DFT results

Compound, Space group, Case, Method, Remark, Result, lab value
LaRe3Si2, P6/mmm, +2% biaxial strain in the (0001) plane, PBEsol, doubtful, E_strained − E_unstrained 13.64 meV/atom, -
gallium nitride, P6_3/mmc, -, LDA, -, static dielectric constant κ 49, GaN (P63mc): static permittivity 9 (300 K)
Ca4CI4, I4/mmm, -, r²SCAN, -, cell length a 5.422 Å; c lattice constant 18.26 Å; crystal density 4.205 g/cc; average nearest-neighbor distance 2.945 Å; smallest first-neighbour distance of iodine 3.293 Å; maximum distance from I to its first-shell neighbors 3.348 Å, -
ilmenite-type MnNiO3, R-3, -, PBE, -, G_VRH 98.59 GPa; Hill-averaged Young's modulus 252.4 GPa; elastic tensor component C11 343.6 GPa; elastic tensor component C12 131.0 GPa; elastic tensor component C13 124.9 GPa; elastic tensor component C33 282.6 GPa, -
ordered Sn0.125Ge0.125Si0.75, P-42m, -, LDA, -, lowest optical-branch frequency at the BZ center (negative for an imaginary mode) 74.10 cm-1, -
TiNbCo6, P-6m2, -, r²SCAN, doubtful, DOS within ~0.2 eV of EF 1.034 states/eV per atom; spin polarisation near the Fermi level -74.70 %; maximum site-projected spin moment 1.148 μ_B, -
FeCoPtPd, Pmmm, -, EAM (force field), -, lowest optical-branch frequency at the BZ center (negative for an imaginary mode) 118.3 cm-1, -
NaMgPt4, P-6, -, SevenNet-0 (machine-learned potential), -, compression modulus 137 GPa, -
hcp Ag, P63/mmc, -, PBE+D3(BJ), without LO-TO splitting, top zone-centre optical mode 184 cm-1, -
Mn2Zn2Nb2O9, P-3c1, -, PBE+U, -, "calculated gap between occupied and unoccupied bands at the sampled k-points (may overestimate the band gap, reported as 0 below 0.1 eV) 2.00 eV", -
La6HgInC2, P4/mmm, -, PBEsol, -, crystal density 7.145 g/cc; average nearest-neighbor distance 2.784 Å; cell length a 5.150 Å; c lattice constant 10.28 Å; ⟨d⟩ from the Hg site to its 12 NNs 3.630 Å, -
YScGa2N4, P2/m, fixed YScAl2N4 cell, PBE, -, calculated band gap 1.4 eV, -
Mn2AuIn, P4/mmm, +2% (110) biaxial strain, PBE, -, DOS within ~0.4 eV of EF 0.595 states/eV per atom; maximum site-projected spin moment 3.724 μ_B; E_strained − E_unstrained 6.881 meV/atom; average in-plane stress (tensile positive) 3.125 GPa, -
ordered Ta1.5Nb0.5O5, Amm2, -, PBEsol, without LO-TO splitting, top zone-centre optical mode 1004 cm-1, -
HfTaMoSi6, P2, -, MACE-MPA-0 (machine-learned potential), -, volume per atom 15 Å^3/atom, -
Si2GeO6, C222, "+2% biaxial strain in the (001) plane, other dimensions held", r²SCAN, -, calculated band gap 5.1 eV, -
ordered Sn0.3Si0.7, I-4m2, -, PBEsol, -, formation energy from the elements 0.1 eV atom⁻¹, -
Y2Sc3AlN6, Cm, -, SCAN, -, hole effective mass (harmonic mean over directions) 0.531 m_e, -
CrTa, Cmmm, -, r²SCAN, without LO-TO splitting, top zone-centre optical mode 237 cm-1, -
Cd3S2Se, P3m1, -, mBJ, -, calculated band gap 2.1 eV, -
BaPbSn2O6, Pmm2, -, MACE-MPA-0 (machine-learned potential), without LO-TO splitting, top zone-centre optical mode 622 cm-1, -
GeSi2N4, P2_1/m, -0.8% (001) biaxial strain, PBE, -, maximum distance from Ge to its first-shell neighbors 1.868 Å; out-of-plane strain normal to (001) 0.595 %, -
GeS2, Ibam, -1.2% biaxial strain in the (001) plane, r²SCAN+D3(BJ), -, volume per atom 25 Å^3/atom, unstrained GeS2 (I-42d): volume 22.88 Å³/atom (diffraction)
Zr4C3N, R-3m, on the lattice of Ti4C3N, PBE, -, average nearest-neighbor distance 2.145 Å; ⟨d⟩ from the Zr site to its 6 NNs 2.157 Å, -
SiCO4, C222_1, -1.2% [001] uniaxial strain, PBEsol, -, maximum distance from Si to its first-shell neighbors 1.638 Å; avg. transverse strain εT 0.163 %, -
Ga5AlSb6, C222, -1.5% (001) biaxial strain, PBE, -, calculated band gap 0.0 eV, -
Tl4PtNiH4, P4/mmm, -, PBEsol, -, volume per atom 16 Å^3/atom, -
CsCl-type AlRu, -, -, rev-vdW-DF2, -, elastic tensor component C44 128.2 GPa, -
magnesium tin nitride, P3m1, -, WC, -, lowest optical-branch frequency at the BZ center (negative for an imaginary mode) 120.9 cm-1, -
VO2, Pnma, -, PBEsol, -, volume per atom 16 Å^3/atom, VO2 (P21/c): volume 9.84 Å³/atom (diffraction)
InGa4AlP6, P3m1, -, GFN1-xTB (tight binding), without LO-TO splitting, top zone-centre optical mode 382 cm-1, -
Ti4O5, I4/m, under 3 GPa, PW91, -, calculated band gap 0.0 eV, -